At the PBE level, AlN (uniaxially strained by -2.4% along [11-20], zero transverse strain) shows a theoretical band gap of 4.4 eV. Experimentally, unstrained AlN (wurtzite, P63mc) has a band gap of 6.2 eV (300 K, direct). According to PBE+D3(BJ), Mo2S3Te [P3m1] has a theoretical band gap of 0.3 eV. At the RPBE level, ordered In0.5Ga0.5N [R3m, #160] shows a theoretical band gap of 0.2 eV. In the lab, In0.5Ga0.5N (alloy, wurtzite, P63mc) shows a band gap of 1.75 eV (film, 295 K, optical absorption). According to PBE, NbInPb2O6 [Amm2, #38] has a theoretical band gap of 2.6 eV.